Ni2AgCuIn2 [P-6m2] by DFT (PBEsol) (remark: doubtful: the cell is unstable against strain in DFT) => elastic constant C11 153.5 GPa, elastic constant C12 203.2 GPa, elastic constant C13 50.69 GPa, elastic constant C33 263.1 GPa, elastic constant C44 14.64 GPa
C4H4N8 [P21/c], at 1.5 GPa by HSE06+D3 => lattice constant a 7.284 Å, lattice constant b 5.163 Å, lattice constant c 9.121 Å, density 1.773 g/cm³, mean distance to the nearest neighbour 1.181 Å, shortest distance from H to its first shell of neighbours 1.073 Å [experiment: C4H4N8 (P21/c): a = 7.488, b = 5.266 Å (single crystal, 93 K, single-crystal X-ray diffraction, on the paper's own axes)]